First-principles data

Task: estimate the RS-DDH result for hexagonal Rn (P63/mmc, no. 194).
Answer: computed energy gap 8.06 eV

Q: What does HSE06+D3(BJ) give for cubic Nb1 S2 (Pa-3, no. 205)?
A: The isotropic aggregate V_S is 2.819 km/s and the Debye temperature (elastic) is 362.3 K.
As measured, Nb1 S2 (phase not stated) has a Debye temperature of 265 K.

Task: estimate the GGA-PBEsol result for Ni3CuInBi (P-6m2).
Answer: lowest zone-center optical phonon frequency (negative if imaginary) -35.15 cm⁻¹

Q: What does BEEF-vdW give for orthorhombic Ag1 Cu1 Pd1 S4 (Imma, no. 74)?
A: The cell volume per atom is 19.6 Å3/atom.

Q: What does GGA-PBEsol give for orthorhombic Ir10 Ta1 V1 (Imm2, no. 44)?
A: The cell volume per atom is 14.2 Å3/atom.

Q: What does r²SCAN+rVV10 give for tetragonal Cl5 P1 (P4/nmm, no. 129)?
A: The computed E_g^dir is 1.555 eV.

Task: estimate the HSEsol result for orthorhombic La1 O2 Sc1 Se1 (Cmcm, no. 63) (uniaxial strain ∥ [100]: +3.6%, transverse dimensions constant).
Answer: computed energy gap 2.90 eV

Q: What does PBE0 give for monoclinic Cd1 K4 Sn2 Zn1 (Cm, no. 8) (remark: doubtful: it includes the strain energy of another functional's geometry)?
A: The ΔE relative to the C2/m ordered structure (100% unlike pairs) is -0.840 meV/atom.

Task: estimate the HSE result for monoclinic Au3 S3 Sc3 Se1 Te2 (Cm, no. 8) (in the Au3In3S3Te2Se lattice).
Answer: computed E_g^dir 0.166 eV

Task: estimate the LDA result for triclinic B2 Cr1 V1 (P-1, no. 2).
Answer: computed energy gap 0.00 eV

Q: What does GGA-PBEsol give for UPb (I41/amd)?
A: The cell volume per atom is 25.5 Å3/atom.
In the lab, UPb (I41/amd) shows a volume of 27.57 Å³/atom (diffraction).

Q: What does r²SCAN+D3(BJ) give for tetragonal Be1 Se1 Te1 Zn1 (I-4m2, no. 119)?
A: The cell volume per atom is 22.3 Å3/atom.

Task: estimate the GGA-PBEsol result for orthorhombic Hg1 S2 Se2 Zn3 (Pmm2, no. 25) (remark: doubtful).
Answer: orientationally averaged electronic relative permittivity ε_r,∞ 8.075 and static refractive index n(0) averaged over directions 2.842

Q: What does r²SCAN give for orthorhombic Cu1 Mo1 Ti6 (Pmmm, no. 47)?
A: The density is 5.763 g/cc and the mean nearest-neighbour distance is 2.712 Å.

Task: estimate the HSE result for Y5AgSe8 (I-4).
Answer: computed E_g^dir 2.593 eV

Q: What does LDA give for cubic Pt1 Sn1 Sr1 (P213, no. 198)?
A: The E_form is -0.79 eV atom⁻¹.

Q: What does PET-OMAD-S+D3(BJ) (machine-learned potential) give for rhombohedral Ga1 Se1 Te1 Tl1 (R3m, no. 160) (remark: without LO-TO splitting)?
A: The highest phonon wavenumber at q = 0 (without LO–TO splitting) is 241 cm⁻¹.

Task: estimate the PET-OMat-S (machine-learned potential) result for cubic Al1 Fe1 Os1 Ti1 (F-43m, no. 216).
Answer: lowest zone-center optical phonon frequency (negative if imaginary) 179.9 cm⁻¹

Task: estimate the r²SCAN+D3(BJ) result for Nb3VSe10 (Pm) (-1% biaxial strain in the (001) plane).
Answer: DOS within ~0.4 eV of E_F 0.180 states/eV per atom, strain energy E_s 1.627 meV/atom and average in-plane stress (σ_xx + σ_yy)/2 (tensile > 0) -0.976 GPa

Q: What does PET-MAD-S 1.6 (machine-learned potential) give for monoclinic Ga1 P1 Rb1 (C2/m, no. 12)?
A: The E_form is -0.51 eV atom⁻¹.

Q: What does MACE-MPA-0 (machine-learned potential) give for Cs2Ca2PAs (P4mm)?
A: The cell volume per atom is 35.2 Å3/atom.

Task: estimate the TASK result for rhombohedral C2 Ge5 Pb3 Si4 (R3m, no. 160) (in the Sn3Si4C2Ge5 lattice).
Answer: DOS within ~0.4 eV of E_F 0.144 states/eV per atom

Task: estimate the r²SCAN result for W2Cu (P63/mmc).
Answer: DOS within ~0.2 eV of E_F 0.560 states/eV per atom

Task: estimate the PET-MAD-S 1.6 (machine-learned potential) result for monoclinic Ag5 S4 Sb1 (C2/m, no. 12).
Answer: lowest zone-center optical phonon frequency (negative if imaginary) -68.49 cm⁻¹

Task: estimate the HSE result for tetragonal Np1 P2 (P4/nmm, no. 129).
Answer: computed energy gap 0.00 eV

Q: What does vdW-DF-C09 give for Ta7Mo (C2/m)?
A: The DOS within ~0.2 eV of E_F is 1.120 states/eV per atom.

Q: What does r²SCAN-L give for CrWB8 (Pmn21) (at 12 GPa)?
A: The DOS within ~0.4 eV of E_F is 0.113 states/eV per atom.

Task: estimate the GGA-PBEsol result for tetragonal Al4 La1 Pd5 (P4/mmm, no. 123) (remark: without LO-TO splitting).
Answer: highest phonon wavenumber at q = 0 (without LO–TO splitting) 328 cm⁻¹

Task: estimate the GGA-PBEsol result for O1-NiO2 (-1.5% uniaxial deformation along [0001]).
Answer: computed energy gap 0.90 eV

Task: estimate the HSE result for tetragonal As1 Ba2 Cs2 Sb1 (P4mm, no. 99).
Answer: computed energy gap 1.62 eV

Q: What does GGA-PBEsol give for VRh (P4/mmm)?
A: The Debye temperature (elastic) is 474.1 K.

Task: estimate the rev-vdW-DF2 result for rhombohedral Bi2 S2 Se1 (R-3m, no. 166) (remark: without LO-TO splitting).
Answer: highest phonon wavenumber at q = 0 (without LO–TO splitting) 248 cm⁻¹